vdW-DF2 run on C15 ScAl2 (Fd-3m) finished: atomic volume = 18 Å3/atom
HSEsol, Reuss's bound, as under hydrostatic pressure run on matlockite-type lead bromide fluoride finished: K0 = 42 GPa
r2SCAN0 run on monticellite (CaMgSiO4) (Pnma) finished: calculated smallest valence-to-conduction band separation at the same k-point = 7.75 eV
r2SCANh run on PbVO2(SeO3)F (#61) finished: ΔEf = -1.8 eV atom⁻¹
LAK run on EuCdGeSe4 (#40) finished: a-axis length = 10.922 angstrom, b-axis lattice constant = 10.872 angstrom, unit cell dimension c = 6.836 angstrom; vs expt.: a = 10.752, b = 10.627, c = 6.674 Å (293 K, X-ray diffraction, on the paper's own axes)
r2SCAN with independent particles and r2SCAN's gap, at 589 nm run on hexagonal gallium mononitride, geometry optimized with r2SCAN finished: refraction index = 2.45, double refraction = 0.0359; vs expt.: refractive index = 2.33
PBE+D3 run on chalcopyrite cadmium germanium diarsenide finished: ΔEf = 0.0 eV atom⁻¹; vs expt.: formation enthalpy = -64.8 kJ/mol
revTPSS run on Cs3Nb2AsSe11 (#9) finished: ΔEf = -0.8 eV atom⁻¹
r2SCAN, harmonic run on Ba2CuTeO6 (#12) (remark: with Born charges and ε∞ in PBEsol+U) finished: maximum phonon frequency at Γ with the non-analytical term correction = 707 cm-1
r2SCAN+U with independent particles and G0W0's gap, where absorption reaches 1 per μm run on rocksalt cobaltous oxide (#225), at the r2SCAN+U geometry (remark: by direct transitions alone, 0.55 eV above the indirect gap) finished: calculated Eg^opt = 2.72 eV
MS2 run on tetragonal tungsten silicide finished: isotropic shear modulus = 202 GPa, polycrystalline Young's modulus E = 471 GPa, ν (polycrystalline) = 0.166, C11 = 446 GPa, C12 = 128 GPa, C13 = 98.8 GPa; vs expt.: shear modulus = 204 GPa, Young's modulus = 468 GPa, Poisson's ratio = 0.15 (single crystal, ultrasonic pulse echo at room temperature), C11 = 442.8 GPa, C12 = 121.7 GPa, C13 = 81 GPa
DFT-HSE06 run on tetragonal AISe, after r2SCAN+rVV10 structural relaxation finished: calculated electronic band gap = 0.9 eV; vs expt.: band gap = 1.23 eV (chalcopyrite, 200 K, optical absorption)
PBEsol-1/2 run on NaBa2Cu3S5 (#12), geometry optimized with r2SCAN finished: calculated electronic band gap = 0.9 eV
r2SCAN+D4 run on Be4B (P4/nmm) finished: ΔEf = 0.0 eV atom⁻¹; vs expt.: formation enthalpy = -18.8 kcal/mol, or -0.163 eV/atom (298 K)
DFT-r2SCAN run on kyawthuite (BiSbO4) (C2/c) (remark: the highest polar mode's) finished: νTO(Γ) = 702 cm-1
DFT-HSE06 run on Na2In2SiS6 (#9), geometry optimized with r2SCAN finished: calculated electronic band gap = 3.5 eV; vs expt.: band gap = 3.27 eV (monoclinic)
DFT-PBEsol run on defect chalcopyrite mercury gallium sulfide (#82) finished: calculated electronic band gap = 1.6 eV; vs expt.: band gap = 2.84 eV (defect chalcopyrite, 298 K)
HSE06+D3 run on cadmium selenochromite spinel (remark: D3 may have made this false) finished: calculated smallest valence-to-conduction band separation at the same k-point = 1.52 eV; vs expt.: band gap = 1.3 eV (spinel, 298 K, approximate)
r2SCANh run on Re2C (#194) finished: K0 = 441 GPa; vs expt.: bulk modulus = 375 GPa (single crystal, single-crystal XRD under compression)
CAM-B3LYP run on crocoite (lead(II) chromate), geometry optimized with r2SCAN finished: calculated electronic band gap = 5.7 eV; vs expt.: band gap = 2.3 eV (monazite, monoclinic P21/n, optical absorption)
DFT-HSE06 run on rocksalt stannous telluride (#225) finished: ΔEf = -0.3 eV atom⁻¹; vs expt.: formation enthalpy = -61.1 kJ/mol (cubic)
RPBE run on Ru2VGe (Fm-3m) finished: atomic volume = 14 Å3/atom
HSE06+D3 run on rocksalt rubidium fluoride (#225) finished: low-frequency dielectric constant = 6; vs expt.: static permittivity = 6.48 (290 K)
DFT-r2SCAN run on zirconium trisulphide (#11) finished: ΔEf = -1.4 eV atom⁻¹; vs expt.: formation enthalpy = -619.8 kJ/mol (powder, assessed value from Chemical Thermodynamics of Zirconium)
HSEsol run on CsCl-type TiOs finished: atomic volume = 14 Å3/atom; vs expt.: volume = 14.61 Å³/atom (diffraction)
r2SCAN with independent particles and HSE06's gap run on orthorhombic perovskite samarium scandium oxide, geometry optimized with r2SCAN finished: high-frequency dielectric constant = 4.08
DFT-PBE run on trinickel silicide (#221) finished: a-axis length = 3.506 angstrom; vs expt.: a = 3.507 Å (Cu3Au type)
rVV10 run on orthorhombic perovskite scandium orthoaluminate finished: a-axis length = 5.276 angstrom, b-axis lattice constant = 7.313 angstrom, unit cell dimension c = 4.984 angstrom; vs expt.: a = 5.232, b = 7.205, c = 4.937 Å (283 K, diffraction, on the paper's own axes)
DD-RSH-CAM with spin-orbit coupling run on La3CuO2S3 (#62), geometry optimized with r2SCAN finished: calculated smallest valence-to-conduction band separation at the same k-point = 2.15 eV
BEEF-vdW run on LuCo3B2 (#191) finished: atomic volume = 11 Å3/atom; vs expt.: volume = 10.77 Å³/atom (diffraction)
rev-vdW-DF2 run on B1 magnesium monoxide finished: ΔEf = -2.9 eV atom⁻¹; vs expt.: formation enthalpy = -143.84 kcal/mol, or -3.1188 eV/atom (periclase)
MS2 run on body-centered tetragonal indium metal finished: isotropic shear modulus = 8.83 GPa, polycrystalline Young's modulus E = 24.9 GPa, ν (polycrystalline) = 0.409, C11 = 69.4 GPa, C12 = 28.9 GPa, C13 = 40.5 GPa; vs expt.: shear modulus = 3.8 GPa (tetragonal), Young's modulus = 11 GPa (face-centered tetragonal, 298 K), Poisson's ratio = 0.441 (polycrystal, 298 K), C11 = 45.4 GPa (body-centered tetragonal, single crystal, 298 K, adiabatic), C12 = 40.1 GPa (body-centered tetragonal, single crystal, 298 K, adiabatic), C13 = 41.5 GPa (body-centered tetragonal, single crystal, 298 K, adiabatic)